Simulation summary

At the HSE06 level, a two-dimensional structure of BiBr6V (+3% uniaxial strain along a shortest lattice vector) shows a maximum spin magnetic moment on a single atom of 1.925 Bohr magnetons. At the PW91 level, A-site-ordered perovskite CaMn3O12V4 shows a magnetic moment per atom of 0.95 μB/atom. At the PBEsol level, Co4MoTi [F-43m] (remark: doubtful) shows a magnetic moment per atom of 0.10 μB/atom. At the PBE level, AlInO3 [R3c] (+1.5% biaxial strain in the (0001) plane, other dimensions held) shows a strain energy per atom of 6.596 meV per atom and an average in-plane stress (tensile positive) of 6.908 GPa. According to PBE, MoReS2Se2 [P-6m2] has a DOS(EF) of 0.340 states/eV per atom, a spin polarization near the Fermi level of -0.71 % and a maximum spin magnetic moment on a single atom of 0.445 Bohr magnetons. At the PET-OMAD-S (machine-learned potential) level, WRu3O8 [C2/m] (-4.5% biaxial strain in the (010) plane) shows a strain energy per atom of 15.92 meV per atom and an average in-plane stress (tensile positive) of -4.009 GPa. At the PBE level, In5PSb4 [R3m] (remark: doubtful) shows a D(E) averaged from about 0.2 eV below to about 0.2 eV above EF of 0.046 states/eV per atom. At the r²SCAN+D3(BJ) level, Mo2SeTe3 [P21/m] shows an average volume per atom of 24.7 Å3/atom. According to r²SCAN, GeMgO3 [R32] has an average volume per atom of 9.6 Å3/atom. In the lab, GeMgO3 (C2/c) shows a volume of 10.88 Å³/atom (293 K, diffraction). According to PBE+rVV10L, MnO2 [Fd-3m] has a maximum spin magnetic moment on a single atom of 2.828 Bohr magnetons. When MnO2 (rutile, P42/mnm) is measured, the ordered moment is 2.34 μB (for Mn, neutron scattering). According to r²SCAN, AsIn5P4 [I-4m2] (-1.5% biaxial strain in the (001) plane) has a hole eff. mass (directional harmonic avg.) of 0.145 m₀, a strain energy per atom of 3.589 meV per atom and an average in-plane stress (tensile positive) of -1.419 GPa. At the rVV10 level, HfO4Zr [Pc] (-1.5% biaxial strain in the (001) plane) shows an average volume per atom of 11.4 Å3/atom. At the r²SCAN level, SiSn7 [P3m1] (-0.75% biaxial strain in the (0001) plane) shows a strain energy per atom of 1.276 meV per atom and an average in-plane stress (tensile positive) of -0.827 GPa. At the PBE level, CoPtGeSi [P21] shows an average of the 13 shortest interatomic distances from the Pt site of 2.842 Å. At the PBE0@PBE level, MoS6Te2W3 [Pm] (-0.75% biaxial strain in the (001) plane) shows a calculated electronic band gap of 1.79 eV. At the PET-OMat-S (machine-learned potential) level, Fe2NiPt [Cmmm] shows a ΔEf of -0.14 eV per atom. At the vdW-DF-cx level, TaSbS5 [Amm2] shows a ΔEf of -0.35 eV per atom. At the PBE level, Co2Fe5Ni2Pd [P4/mmm] (-0.75% uniaxial strain along [001]) shows an average volume per atom of 12.0 Å3/atom. At the PBEsol level, ideal β-cristobalite GeO2 [Fd-3m] (-2% biaxial strain in the (110) plane) shows a D_calc of 2.750 g/cc, an average nearest-neighbor distance of 1.724 Å, a distance from germanium to the closest atom in its first coordination shell of 1.720 Å, a distance from Ge to its farthest first-shell neighbor of 1.731 Å and a perpendicular strain ε⊥ along the (110) normal of 2.182 %. Experiment gives unstrained GeO2 (rutile, P42/mnm) a density of 6.2777 g/cm³ (298 K, X-ray density). According to GW (G₀W₀@PBE), rock-salt OZn [Fm-3m] has a calculated electronic band gap of 1.87 eV. In the lab, OZn (wurtzite, P63mc) shows a band gap of 3.2 eV. At the MACE-MPA-0 (machine-learned potential) level, HfZr2Ge2O10 [R-3m] shows an average volume per atom of 10.5 Å3/atom. At the GFN1-xTB (tight binding) level, 3C-CSi [F-43m] (+1% uniaxial strain along [110]) shows an average volume per atom of 11.3 Å3/atom. Measurements on unstrained CSi (F-43m) find a volume of 10.35 Å³/atom (diffraction). According to SevenNet-l3i5 (machine-learned potential), GaO3Sc [R32] has an average volume per atom of 11.0 Å3/atom. According to LDA, B2 RuSi (at 4.5 GPa) (remark: doubtful: it includes the strain energy of another functional's geometry) has an enthalpy difference with respect to the P213 structure of -24.20 meV per atom. At the PBE level, Mg13Ni12Al4 [I-43m] shows a maximum spin magnetic moment on a single atom of 0.000 Bohr magnetons. According to LDA, Zr5Si3 [P63/mcm] (on the lattice of Ta5Si3) has a D(E) averaged from about 0.4 eV below to about 0.4 eV above EF of 0.462 states/eV per atom. According to PBEsol, HfO6SnZn2 [P21/c] (-3% biaxial strain in the (010) plane) has a me* of 0.27 m₀. At the LDA level, MgO shows a hole eff. mass (directional harmonic avg.) of 0.843 m₀. At the PBE+D3(BJ) level, AuCu [Pm-3m] (remark: doubtful) shows a mean magnitude of the group velocity on the Fermi surface of 10.26 10⁵ m/s. According to PET-OMat-S (machine-learned potential), LiMnAsO4 [Pnma] (+1% uniaxial strain along [001], other dimensions held) (remark: not the ground state) has a strain energy per atom of 0.563 meV per atom and a uniaxial stress σ (positive in tension) of 1.490 GPa. At the r²SCAN+rVV10 level, WMoSe4 [P-6m2] (+3.6% biaxial strain in the (0001) plane) shows an average volume per atom of 21.9 Å3/atom. According to PBEsol, Ge2Si2TaW [C2] has a ΔEf of -0.22 eV per atom.